Calculated properties

* GaPt₂Si (P2₁/m): DFT-r2SCAN average volume per atom 15 A^3/atom
* lithium aluminium oxide (LiAlO₂) (I4̄2d): DFT-PBEsol average volume per atom 10 A^3/atom; vs lab value: LiAlO2 (P41212): volume 10.43 Å³/atom (345 K, diffraction)
* CH₃GeNO (Pnma), at 6 GPa: r²SCAN+D3(BJ) (remark: doubtful) hole effective mass mh* harmonically averaged over directions 1.819 mₑ
* ordered Ge₁.₇₅Si₀.₂₅C (P3m1): SCAN DOS within ~0.4 eV of EF 0.167 states/eV per atom
* CrCu2 (I4/mmm): DFT-HSE06 max. Γ phonon freq. (computed cell) 235.1 1/cm, maximum local spin moment 3.840 μB
* ZnTiSc₂N (P4/mmm), -4.5% uniaxial strain along [001]: vdW-DF-C09 calculated Eg 0.0 eV
* Cd₂CaSSe₂ (Imm2): BEEF-vdW calculated lowest direct band-gap energy E_dir 1.347 eV
* Co₄Mn₃Ge (P4/mmm): DFT-PBEsol (remark: doubtful: it relaxed to a cell whose proportions differ from the given one's by over 8%) net magnetic moment μ 1.6 Bohr magnetons per atom
* alpha-TeVO₄, +1.5% biaxial strain in the (100) plane, other dimensions held: HSEsol calculated Eg 2.5 eV
* AlFeMnW (F4̄3m): DFT-r2SCAN DOS within ~0.2 eV of EF 0.134 states/eV per atom, polycrystalline shear modulus in the Voigt-Reuss-Hill approximation 164.7 GPa, Young's modulus (Voigt–Reuss–Hill average) 409.5 GPa, second-order elastic constant C11 478.2 GPa, second-order elastic constant C12 160.0 GPa, second-order elastic constant C44 168.5 GPa
* SnHf₄S₃Se₇ (P3m1), +0.8% uniaxial strain along [1-100]: rev-vdW-DF2 calculated Eg 0.2 eV
* Ni₂TiSc (P4/mmm): DFT-HSE06 calculated Eg 0.0 eV